DFT-LDA run on Y2AlInI8 in P-1 (remark: doubtful: it includes the strain energy of another functional's geometry) finished: formation energy = -1.3 eV/atom
DFT (PBEsol) run on Tl4SbAsBi2 in I-4 finished: density of states within about 0.2 eV of the Fermi level = 0.184 states/eV per atom
PET-OMat-S (machine-learned potential) run on HfAu2Al in P63/mmc finished: volume = 19 Å³/atom
r2SCAN meta-GGA run on Ba3LaO4 in C2/m (remark: without LO-TO splitting) finished: highest zone-center phonon frequency = 362 cm-1
vdW-DF2 run on CuGa2AsTe2 in I-4m2 finished: volume = 29 Å³/atom
HISS+SOC run on CsKNaLuF6 in I-4 finished: highest zone-centre vibration of the computed cell = 490.0 cm⁻¹
MS-B86bl run on VSSe in P3m1, fixed HfSSe cell finished: density of states within about 0.4 eV of the Fermi level = 0.494 states/eV per atom, spin polarisation near the Fermi level = 53.36 %, largest spin moment on one atom = 1.436 μB
PET-OMAD-S (machine-learned potential) run on Pt2Cu in P63/mmc finished: volume = 14 Å³/atom
DD-r2SCANH run on CdZn2STe2 in I-4m2 finished: theoretical band gap = 2.0 eV
rev-vdW-DF2 run on ordered Sn1.5Ge1.5Pb in R3m finished: formation energy = 0.1 eV/atom
DFT (PBEsol) run on Li3Sb in Fm-3m, +3% biaxial strain in the (001) plane, other dimensions held finished: energy relative to the unstrained cell = 6.470 meV/atom, mean in-plane stress, positive in tension = 1.955 GPa
PBEsol+SOC run on Sr2Cu3O5 in Cmmm finished: theoretical band gap = 0.0 eV
r2SCAN+SOC run on Nb2V3Al in R-3m, (11-20) in-plane biaxial strain of -1.2% finished: volume = 15 Å³/atom
DFT-LDA run on BaSiF6 in Fm-3m finished: theoretical band gap = 7.0 eV
AK13 run on ZrSn3S6Se2 in C2/m finished: mean electron effective mass = 0.63 m_e
r2SCAN meta-GGA run on LiThNS in R-3m finished: static dielectric constant = 16
PET-OMat-S (machine-learned potential) run on ordered ScP0.25Sb0.75 in Cmmm finished: lowest optical phonon at the zone centre (negative if imaginary) = 75.26 cm⁻¹
HSE06+D3(BJ) run on Mo3SSe4Te in Cm, -3.6% biaxial strain in the (100) plane finished: theoretical band gap = 1.3 eV
PET-OMat-S (machine-learned potential) run on MgSn2HgTe4 in P2/m finished: lowest optical phonon at the zone centre (negative if imaginary) = 21.63 cm⁻¹
DFT (PBEsol) run on ordered AgBr0.2I0.8 in I4/mmm finished: elastic constant C13 = 33.87 GPa, elastic constant C33 = 77.20 GPa, elastic constant C44 = 9.84 GPa, Poisson's ratio (Hill average) = 0.371, longitudinal speed of sound in a polycrystal = 3.018 km/s, transverse speed of sound in a polycrystal = 1.366 km/s
SevenNet-l3i5 (machine-learned potential) run on GdInAl3 in I4mm (remark: not the ground state) finished: volume = 22 Å³/atom
rVV10 run on Y2AlInBr8 in P-1 finished: formation energy = -1.7 eV/atom
HSE06 hybrid DFT run on alpha-GeTe finished: volume = 27 Å³/atom; vs experiment: GeTe (Fm-3m): volume = 27.16 Å³/atom (diffraction)
MS-B86bl run on K2PdCl4 in P4/mmm finished: volume = 33 Å³/atom; vs experiment: volume = 28.77 Å³/atom (diffraction)
HSE06 hybrid DFT run on InBPSb in R3m, -1.5% uniaxial strain along [0001] finished: theoretical band gap = 1.1 eV
HSE06 hybrid DFT run on cassiterite (SnO2), uniaxial [110] strain of +0.8% finished: volume = 12 Å³/atom; vs experiment: unstrained SnO2 (P42/mnm): volume = 11.92 Å³/atom (diffraction)
r2SCAN meta-GGA run on SrSc2In3 in P4/mmm finished: density of states within about 0.2 eV of the Fermi level = 0.674 states/eV per atom, Drude plasma energy (mean over directions) = 3.291 eV, Drude plasma energy (in the basal plane) = 3.740 eV, Drude plasma energy (along c) = 2.127 eV, resistivity times mean free path, ρλ (mean over directions) = 20.16 10⁻¹⁶ Ω m², resistivity times mean free path, ρλ (in the basal plane) = 15.93 10⁻¹⁶ Ω m²
HSE06 hybrid DFT run on ordered Sn0.75Si0.25O2 in P3 finished: highest zone-centre vibration of the computed cell = 1104 cm⁻¹
MACE-MPA-0 (machine-learned potential) run on CaMgSeS in Amm2, -3.6% uniaxial strain along [010] finished: volume = 24 Å³/atom
DFT (PBEsol) run on GaBNSb in P3m1, (0001) in-plane biaxial strain of +1.2% finished: resistivity from phonons at 300 K (in the basal plane) = 37.02 μΩ cm, resistivity from phonons at 300 K (along c) = 92.88 μΩ cm, electron-phonon coupling constant λ = 0.341, electrons' mean free path at 300 K = 9.036 nm
LAK run on omeiite (OsAs2) finished: theoretical smallest direct gap = 1.210 eV
DFT (PBEsol) run on Sc2PdLi in Immm finished: volume = 18 Å³/atom